{"compound": "1T-SiTe2", "method": "r2SCAN+D4", "net magnetization [μB/atom]": 0.00}
{"compound": "chalcopyrite ZnSnAs2", "space_group": "I-42d", "method": "r2SCAN+rVV10", "ρ [g/cc]": 5.55, "energy above the convex hull of competing phases [meV per atom]": -98, "cohesion energy [eV per atom]": 3.07, "experiment": "density = 5.53 g/cm³ (298 K, pycnometry)"}
{"compound": "orthorhombic CS3Sc4", "space_group": "Pnnm", "method": "r²SCAN", "net magnetization [μB/atom]": 0.00}
{"compound": "tetragonal O4VY", "space_group": "P4/nbm", "method": "r²SCAN", "heat of formation [eV per atom]": -3.22}
{"compound": "RbInGeCl6", "space_group": "P21/c", "method": "r²SCAN", "average volume per atom [Å^3/atom]": 30.1}
{"compound": "beta-As2Mg3", "space_group": "P-3m1", "method": "r2SCAN+rVV10", "heat of formation [eV per atom]": -0.76, "experiment": "As2Mg3 (cubic, Ia-3): formation enthalpy = -421 kJ/mol, or -0.873 eV/atom"}
{"compound": "PtAgC", "space_group": "P-3", "method": "r²SCAN", "heat of formation [eV per atom]": -0.01}
{"compound": "trigonal InNTa", "space_group": "P-3", "method": "r²SCAN", "net magnetization [μB/atom]": 0.00}
{"compound": "CsCl-type CoTi", "system": "(221) surface", "method": "r²SCAN", "surface energy γ [J m-2]": 2.63}
{"compound": "ZnNi3S4", "space_group": "Cmc21", "method": "r2SCAN+rVV10", "max. atomic moment [μ_B]": 1.28, "spontaneous magnetization [T]": 0.00}
{"compound": "monoclinic Mg10Mn2O15V3", "space_group": "Cm", "method": "r2SCAN+U", "net magnetization [μB/atom]": 0.00}
{"compound": "orthorhombic Nd2Pd3Sb4", "space_group": "Pcca", "method": "r2SCAN+rVV10", "remark": "4f moments left out", "net magnetization [μB/atom]": 0.00}
{"compound": "triclinic CCaO3", "space_group": "P-1", "system": "(11-1) surface", "method": "r²SCAN", "surface energy γ [J m-2]": 0.53, "experiment": "CCaO3 (R-3c): surface energy = 0.23 J/m² (single crystal, solid-vapour)"}
{"compound": "tetragonal Co2NbSi", "space_group": "I4/mmm", "method": "r²SCAN", "max. atomic moment [μ_B]": 1.46, "spontaneous magnetization [T]": 0.69, "unsigned degree of spin polarisation at EF [%]": 97, "energy by which FM order is favored over the best competing order [meV per magnetic atom]": 77}
{"compound": "TiAg2", "space_group": "P-3m1", "system": "(0001) surface", "method": "r2SCAN+D4", "surface energy γ [J m-2]": 1.04}
{"compound": "orthorhombic ClF5", "space_group": "Cmc2_1", "method": "r²SCAN", "ρ [g/cc]": 2.48, "energy above the convex hull of competing phases [meV per atom]": -202, "cohesion energy [eV per atom]": 1.61}
{"compound": "tetragonal La6NV", "space_group": "I4mm", "method": "r²SCAN", "ρ [g/cc]": 5.87, "cohesion energy [eV per atom]": 4.42, "density of states at the Fermi level [per eV per atom]": 0.81}
{"compound": "tetragonal CaS4Zn3", "space_group": "I-42m", "method": "r²SCAN", "heat of formation [eV per atom]": -1.22}
{"compound": "monoclinic C3Li4", "space_group": "C2/m", "method": "r²SCAN", "average volume per atom [Å^3/atom]": 9.8}
{"compound": "rhombohedral BeCo2Ti", "space_group": "R-3m", "system": "(11-23) surface", "method": "r²SCAN", "surface energy γ [J m-2]": 2.53}
{"compound": "tetragonal Ca11La3O14Sm2", "space_group": "P4mm", "system": "compare: mixture", "method": "RPBE against the same mixture relaxed again", "energy above the competing-phase mixture (RPBE) [meV per atom]": 43}
{"compound": "monoclinic HfLaMnO5", "space_group": "Cc", "method": "r2SCAN+U", "average volume per atom [Å^3/atom]": 12.1}
{"compound": "melilite-type Ge2MgO7Sr2", "method": "the RPA on formation and cohesion (on r2SCAN's orbitals)", "RPA cohesive energy [eV per atom]": 5.13, "ΔEf^RPA [eV per atom]": -2.68}
{"compound": "monoclinic FeLa2O6V", "space_group": "P2_1/c", "method": "r2SCAN+U", "max. atomic moment [μ_B]": 3.95, "spontaneous magnetization [T]": 0.29, "energy by which FM order is favored over the best competing order [meV per magnetic atom]": -59}
{"compound": "cubic Ga2O3", "space_group": "Im-3m", "system": "(100) surface", "method": "r²SCAN", "remark": "may be polar", "surface energy γ [J m-2]": 0.66}
{"compound": "orthorhombic Ca5Fe6O14", "space_group": "Cmc2_1", "method": "HSE", "theoretical minimum vertical gap between the valence and conduction bands [eV]": 3.96}
{"compound": "scheelite-type O4ScV", "method": "DD-r2SCANH", "theoretical electronic band gap [eV]": 4.38, "experiment": "O4ScV (I41/amd): optical gap = 3.49 eV (77 K, lowest band of the luminescence excitation spectrum)"}
{"compound": "rhombohedral Ni2O6PbTi", "space_group": "R3", "method": "r2SCAN+U", "shear modulus G [GPa]": 74, "Young's modulus (Y) [GPa]": 196}
{"compound": "Co3CuBeSi3", "space_group": "R3", "system": "(01-12) surface, no spin", "method": "r²SCAN", "surface energy γ [J m-2]": 2.08}
{"compound": "cubic FeInRh2", "space_group": "Fm-3m", "method": "r²SCAN", "average volume per atom [Å^3/atom]": 14.9}
{"compound": "trigonal AlFeSi2Y", "space_group": "P3m1", "method": "r²SCAN", "bulk modulus B0 [GPa]": 85}
{"compound": "tetragonal Ag4As3Zr", "space_group": "I4/mmm", "method": "r2SCAN+rVV10", "heat of formation [eV per atom]": -0.08}